First-principles data

Compound, Symmetry, Case, Theory, Remark, Result, experimental value
HfSiW2O10, Pmm2, -, PET-OMat-S (machine-learned potential), -, atomic volume 12.9 Å³/atom, -
SSeW, -, "sheet, +1.6% biaxial strain in its plane", PBEsol+SOC, doubtful, ionization energy 4.95 eV, -
In2Ga2S2TeSe, P3, -, PET-MAD-S 1.6+D3(BJ) (machine-learned potential), -, K_0 24 GPa, -
ordered SrHf₀.₅Zr₀.₅O₃, P4/m, -, PBEsol, -, C13 97.65 GPa; C33 375.2 GPa; C44 93.64 GPa; ν_VRH 0.242; longitudinal sound speed in the polycrystalline material 6.669 km s⁻¹; polycrystalline shear wave velocity 3.889 km s⁻¹, -
CdCuF3, P2/m, on the lattice of CaCuF3, HSE06+D3(BJ), -, calculated band gap 2.38 eV, -
BrFNa, I4/mmm, -, PBEsol, -, average electron effective mass 0.65 m0, -
PbSnO2Te, I4mm, -, PBEsol, -, "calculated density 8.375 g/cm³; mean nearest-neighbour (NN) spacing 2.421 Å; length of lattice vector a 3.778 Å; c-axis lattice parameter 13.49 Å; ⟨d_NN⟩ (Te site, 12-fold coordination) 3.448 Å", -
AuCuSn2, P-3m1, -, PET-OMAD-S (machine-learned potential), -, C44 36.16 GPa, -
CrO₃V, R3c, -, PBE+U, -, max. atomic spin moment m_s 2.900 Bohr magnetons, -
HfNbS₆Zr, P3m1, +1.2% shear strain between [1-100] and [11-20], PBE+D3(BJ), -, mean nearest-neighbour (NN) spacing 2.516 Å; shortest center-to-vertex distance in the Hf coordination polyhedron 2.515 Å; maximum first-shell bond length around hafnium 2.525 Å, -
O'3-NaNiO₂, -, "-3.6% biaxial strain in the (001) plane, other dimensions held", r²SCAN, -, max. atomic spin moment m_s 0.815 Bohr magnetons; strain energy 32.31 meV per atom; average in-plane stress (tensile positive) -15.80 GPa, "unstrained NaNiO2 (monoclinic Jahn-Teller distorted layered structure, C2/m): ordered moment 1 μB (powder, for Ni, neutron diffraction)"
LiCH3S3, Pna21, -, PBE+D3(BJ), -, orientationally averaged effective hole mass (harmonic average) 2.568 m0, -
AuCu₃Sn₄, C2, +0.5% biaxial strain in the (001) plane, r²SCAN, -, calculated band gap 0.00 eV, -
Bi₂CaPd₄Zr, R-3m, "+1.5% biaxial strain in the (0001) plane, other dimensions held", PBEsol, -, N(E) within ~0.2 eV of E_F 0.260 states/eV per atom; strain energy 6.591 meV per atom; average in-plane stress (tensile positive) 3.428 GPa, -
zinc-blende GaSb, F-43m, -, MACE-MPA-0 (machine-learned potential), -, atomic volume 29.8 Å³/atom, -
Pd2PSb2I, P21, -, PBEsol, -, N(E) within ~0.4 eV of E_F 0.401 states/eV per atom, -